DFT results

crystal & space group & system & observed & theory & result \\
\hline
Mn & R-3m, No. 166 & +1% (0001) biaxial strain & - & r²SCAN & mean density of states in a window of roughly ±0.2 eV centred on EF 1.323 states/eV per atom; Fermi-surface average of vF 2.883 10⁵ m/s; elastic strain energy 3.958 meV per atom; average in-plane normal stress (+ tensile, − compressive) 5.810 GPa \\
Mg2PdPtSi4Sr2 & C222, No. 21 & +2.25% (100) biaxial strain & - & r2SCAN+SOC & mean density of states in a window of roughly ±0.2 eV centred on EF 0.308 states/eV per atom; elastic strain energy 10.41 meV per atom; average in-plane normal stress (+ tensile, − compressive) 3.680 GPa \\
I2IrO & Immm, No. 71 & - & - & r2SCAN+D3(BJ) & mean density of states in a window of roughly ±0.2 eV centred on EF 0.559 states/eV per atom; Fermi-surface average of vF 4.832 10⁵ m/s \\
MoRuV6 & Amm2, No. 38 & - & - & rSCAN & mean density of states in a window of roughly ±0.2 eV centred on EF 1.018 states/eV per atom \\
CuNi2Ta & I4/mmm, No. 139 & keeping the HfNi2Cu lattice & - & GGA-PBEsol & mean density of states in a window of roughly ±0.2 eV centred on EF 0.893 states/eV per atom; Fermi-surface average of vF 1.665 10⁵ m/s; maximum atom-resolved spin moment 0.000 Bohr magnetons; intraband plasma frequency ωp (isotropic average) 2.569 eV; ωp (basal plane) 2.726 eV; ωp ∥ c 2.223 eV \\
InNZr2 & P6_3/mmc, No. 194 & +1.5% strain along [0001], no Poisson relaxation & - & r2SCAN+SOC & mean density of states in a window of roughly ±0.2 eV centred on EF 0.404 states/eV per atom; elastic strain energy 2.841 meV per atom; uniaxial stress (tension positive) 3.356 GPa \\
Mo2N3V & Amm2, No. 38 & - & - & WC & mean density of states in a window of roughly ±0.2 eV centred on EF 0.489 states/eV per atom \\
Au4Bi4SiSn & Pm, No. 6 & +1.5% (001) biaxial strain, out-of-plane dimension fixed & - & DFT-LDA & mean density of states in a window of roughly ±0.2 eV centred on EF 0.475 states/eV per atom \\
BaInPdZn & R3m, No. 160 & - & - & GGA-PBEsol & mean density of states in a window of roughly ±0.2 eV centred on EF 0.560 states/eV per atom; Fermi-surface average of vF 4.643 10⁵ m/s \\
Au4Sc & I4/m, No. 87 & - & - & GGA-PBEsol & mean density of states in a window of roughly ±0.2 eV centred on EF 0.274 states/eV per atom \\
HfNi2Si2 & I4/mmm, No. 139 & pressure: 20 GPa & - & r²SCAN & mean density of states in a window of roughly ±0.2 eV centred on EF 0.493 states/eV per atom \\
Ag3Y2 & I4/mmm, No. 139 & keeping the Sc2Ag3 lattice & - & GAM & mean density of states in a window of roughly ±0.2 eV centred on EF 0.784 states/eV per atom \\
AgCuInSc & F-43m, No. 216 & -1% (001) biaxial strain & - & DFT-LDA & mean density of states in a window of roughly ±0.2 eV centred on EF 0.392 states/eV per atom; Fermi-surface average of vF 5.913 10⁵ m/s \\
NiCu2 & I4/mmm & on the lattice of PdCu2 & - & DFT-LDA & mean density of states in a window of roughly ±0.2 eV centred on EF 0.555 states/eV per atom; Fermi-surface average of vF 4.431 10⁵ m/s \\
Cu2GeHgSe2Te2 & Fmm2, No. 42 & +1.6% (010) biaxial strain & - & r²SCAN & mean density of states in a window of roughly ±0.2 eV centred on EF 0.098 states/eV per atom; elastic strain energy 4.118 meV per atom; average in-plane normal stress (+ tensile, − compressive) 1.553 GPa \\
AsCu4 & I4/m, No. 87 & under uniaxial strain of +1.2% in the [110] direction & - & GGA-PBEsol & mean density of states in a window of roughly ±0.2 eV centred on EF 0.301 states/eV per atom; elastic strain energy 0.566 meV per atom; uniaxial stress (tension positive) 1.150 GPa \\
Hf3N & P6_322, No. 182 & - & - & vdW-DF-C09 & mean density of states in a window of roughly ±0.2 eV centred on EF 0.433 states/eV per atom \\
Ga3NPSb & P3m1, No. 156 & - & - & HSEsol & mean density of states in a window of roughly ±0.2 eV centred on EF 0.078 states/eV per atom; G_VRH 22.65 GPa; isotropic Young's modulus in the Voigt–Reuss–Hill (VRH) scheme 62.51 GPa; elastic constant C11 104.4 GPa; elastic constant C12 83.86 GPa; elastic constant C13 56.68 GPa \\
Se3Ta2 & P2_1/m, No. 11 & -1% (010) biaxial strain & - & r2SCAN+SOC & mean density of states in a window of roughly ±0.2 eV centred on EF 0.369 states/eV per atom; elastic strain energy 1.965 meV per atom; average in-plane normal stress (+ tensile, − compressive) -1.560 GPa \\
V4WRu & Cmmm & -1% biaxial strain in the (001) plane & - & MS-PBEl & mean density of states in a window of roughly ±0.2 eV centred on EF 0.489 states/eV per atom \\
GaNY3 & Pm-3m, No. 221 & +1.6% strain along [001], no Poisson relaxation & - & HSE & mean density of states in a window of roughly ±0.2 eV centred on EF 0.340 states/eV per atom; elastic strain energy 3.227 meV per atom; uniaxial stress (tension positive) 2.985 GPa \\
Ag3Ti & P6_3/mmc, No. 194 & +2% (0001) biaxial strain, out-of-plane dimension fixed & - & HSE03 & mean density of states in a window of roughly ±0.2 eV centred on EF 0.488 states/eV per atom; spin polarization near the Fermi level 20.11 %; maximum atom-resolved spin moment 1.579 Bohr magnetons \\
As2Mo & C2/m, No. 12 & +0.8% (001) biaxial strain & - & r²SCAN & mean density of states in a window of roughly ±0.2 eV centred on EF 0.353 states/eV per atom; elastic strain energy 1.941 meV per atom; average in-plane normal stress (+ tensile, − compressive) 2.179 GPa \\
L10 FePt & P4/mmm & at 3 GPa & FePt (P4/mmm): ordered moment = 2.8 μB (for Fe, by neutron diffraction, on a bulk sample) & SCAN & mean density of states in a window of roughly ±0.2 eV centred on EF 0.574 states/eV per atom; Fermi-surface average of vF 5.751 10⁵ m/s; spin polarization near the Fermi level -51.79 %; maximum atom-resolved spin moment 3.225 Bohr magnetons \\